Computed values

* Sn2AsF in Pmn21: rev-vdW-DF2 lattice parameter along the a axis 3.986 Å, cell parameter along the b axis 9.854 Å, cell parameter along the c axis 5.168 Å, density 5.421 g/cm^3, avg. NN distance rNN 2.512 Å
* WMo3SSe7 in P3m1: PET-MAD-S 1.6 (machine-learned potential) (remark: doubtful: it includes the strain energy of another functional's geometry) formation enthalpy -0.72 eV atom⁻¹
* Al1 Lu1 N2 in P4/mmm, No. 123: PBE elastic stiffness c33 373.4 GPa, elastic stiffness c44 171.2 GPa
* cubic Ag2O: PBE+D3(BJ) volume 17.9 Å^3/atom; vs expt.: volume = 17.50 Å³/atom (diffraction)
* Cd2 S2 Se1 Zn1 in I-4m2, No. 119: HSE06 calculated electronic band gap 2.12 eV
* Li1 O3 Ta1 in C2/c, No. 15: PBE formation enthalpy -2.67 eV atom⁻¹; vs expt.: Li1 O3 Ta1 (hexagonal, R3c): formation enthalpy = -1419.2 kJ/mol (298 K)
* chalcopyrite MgSiN2: PBE calculated electronic band gap 3.47 eV; vs expt.: MgSiN2 (Pna21): band gap = 5.6 eV (X-ray emission and absorption)
* cubic KNbO3, biaxially strained by -0.75% in the (110) plane: PBE calculated electronic band gap 1.53 eV
* Cl1 Li1 O4 in Cmcm, No. 63: PBEsol density 2.422 g/cm^3, avg. NN distance rNN 1.554 Å, lattice parameter along the a axis 6.461 Å, cell parameter along the c axis 6.269 Å, ⟨dNN⟩ (Li site, 8-fold coordination) 2.401 Å; vs expt.: Cl1 Li1 O4 (Pnma): density = 2420 kg/m³
* Mn1 Na1 O2 in P-1, No. 2, biaxially strained by -2% in the (001) plane: PBEsol volume 10.4 Å^3/atom; vs expt.: unstrained Mn1 Na1 O2 (C2/m): volume = 10.70 Å³/atom (diffraction)
* P2 Sr2 Zn1 in Ibam, No. 72: PBE harmonic average of the effective mass of holes over crystal directions 0.407 m_e
* Hf1 N2 Ta1 in P4/mmm, No. 123: PET-OMat-S (machine-learned potential) formation enthalpy -1.36 eV atom⁻¹
* PbTe, sheet, on the lattice of SnTe: PBEsol conduction band minimum below the vacuum level 3.28 eV
* Ga1 In1 S1 Se1, nanosheet: PBE+D3(BJ) conduction band minimum below the vacuum level 4.52 eV
* O4 Si1 Ti1 in Cmmm, No. 65, biaxially strained by -2% in the (001) plane: rigid-ion Morse (force field) lowest zone-centre optic mode frequency (negative when imaginary) -98.08 cm⁻¹
* Fe5B2P in I4/mcm, +4.5% biaxial strain in the (001) plane: PET-OMat-S (machine-learned potential) E_strain 33.27 meV/atom, average in-plane stress (tensile positive) 12.14 GPa
* GaAlBN3 in Cm: HSE06@PBE calculated electronic band gap 2.83 eV
* Pb2InVO6 in Pmm2, -1% biaxial strain in the (001) plane: LDA volume 13.9 Å^3/atom
* InGaAl6N8 in C2/m: HSE06@PBE calculated electronic band gap 3.72 eV
* C2 Si1 Ti1 in P3m1, No. 156: PBE formation enthalpy -0.15 eV atom⁻¹
* Cd2 Cr1 Mn1 Pt2 in R3m, No. 160: PBE (remark: not the ground state) volume 20.6 Å^3/atom
* L10 NbIr: PBEsol near-Fermi-level density of states (DOS, window half-width ≈ 0.2 eV) 0.803 states/eV per atom, average Fermi velocity 6.271 10⁵ m/s, orientationally averaged unscreened plasma frequency 7.963 eV, Drude plasma frequency for light polarized in the basal plane 8.008 eV, c-axis unscreened plasma energy 7.874 eV, direction-averaged ρλ 5.699 10⁻¹⁶ Ω m²
* Cd1 Pb1 S4 Sn2 in C2/m, No. 12, biaxially strained by -0.75% in the (100) plane: LDA volume 22.5 Å^3/atom
* Al1 Ga1 In2 Se6, nanosheet, isotropic in-plane strain of +1.5%: PBEsol harmonic average of the effective mass of holes over crystal directions 0.493 m_e, E_strain 1.849 meV/atom, average in-plane stress (tensile positive) 0.531 N/m
* Se2 W1, nanosheet: PBEsol+SOC harmonic average of the effective mass of holes over crystal directions 0.342 m_e
* C1 Ge3 O8 in C2, No. 5: SevenNet-0+D3(BJ) (machine-learned potential) formation enthalpy -1.50 eV atom⁻¹
* Cl4 Hg1 Sn1, nanosheet: PBEsol conduction band minimum below the vacuum level 5.08 eV
* Ge1 O6 Sn1 Zn2 in R3, No. 146, biaxially strained by -0.75% in the (0001) plane: r²SCAN calculated lowest direct band-gap energy E_dir 1.825 eV
* As2 Br2 Hf1 Zr1, nanosheet: PBEsol (remark: doubtful) near-Fermi-level density of states (DOS, window half-width ≈ 0.2 eV) 0.206 states/eV per atom
* C1 N2 Ta6 in P312, No. 149: LAK near-Fermi-level density of states (DOS, window half-width ≈ 0.2 eV) 0.268 states/eV per atom
* N2 Nb1 Zr1 in Imma, No. 74: r²SCAN lattice parameter along the a axis 6.366 Å, cell parameter along the b axis 8.993 Å, cell parameter along the c axis 6.357 Å, density 7.744 g/cm^3, avg. NN distance rNN 2.243 Å, shortest Nb–neighbor distance in the first coordination shell 2.236 Å
* cubic perovskite PbSnO3, under 2.5 GPa pressure: r²SCAN lattice parameter along the a axis 4.056 Å, density 9.302 g/cm^3, avg. NN distance rNN 2.196 Å, shortest Sn–neighbor distance in the first coordination shell 2.028 Å, largest Sn–ligand distance in the first coordination shell 2.028 Å, relative volume change -1.406 %; vs expt.: PbSnO3 (phase not stated) at ambient pressure: density = 8.1 g/cm³